Simulation summary

Task: estimate the r2SCAN+SOC result for CsKH2S2 (Pm) (+1% biaxial strain in the (100) plane).
Answer: cell volume per atom 28 Å³/atom

Q: What does PET-OMat-S+D3(BJ) (machine-learned potential) give for In5AlAs3Bi3 (No. 156) (-1% uniaxial strain along [11-20])?
A: The cell volume per atom is 32 Å³/atom.

Q: What does BEEF-vdW give for Pd6GeSi2 (No. 174)?
A: The cell volume per atom is 15 Å³/atom.

Q: What does r²SCAN give for Sr2ZnO3 (No. 62)?
A: The cell volume per atom is 15 Å³/atom.

Task: estimate the r²SCAN result for Mg3Pd2PtGa3 (P-62m).
Answer: cell volume per atom 17 Å³/atom

Task: estimate the PBEsol result for YSc6AlN8 (Cmmm).
Answer: cell volume per atom 11 Å³/atom

Q: What does PBEsol give for 2H delafossite AgAlO2?
A: The cell volume per atom is 11 Å³/atom.
As measured, it has a volume of 11.09 Å³/atom (diffraction).

Q: What does PBEsol give for IrAl3 (No. 63)?
A: The cell volume per atom is 15 Å³/atom.